Simulation summary

r2SCAN+D3(BJ) run on 6H-CSi in No. 186 finished: V/N = 10.2 Å3/atom; vs observed: volume = 10.36 Å³/atom (6-layer polytype, diffraction)
r2SCAN run on F3FrK2 in No. 164, +2.4% axial strain along [0001] at fixed cross-section (remark: without LO-TO splitting) finished: top zone-centre optical mode = 266 cm^-1
PBEsol run on defect stannite In2Se4Zn (remark: without LO-TO splitting) finished: top zone-centre optical mode = 221 cm^-1
HSE06 run on Ga4HgSb4Te in No. 160 finished: formation enthalpy = -0.25 eV/atom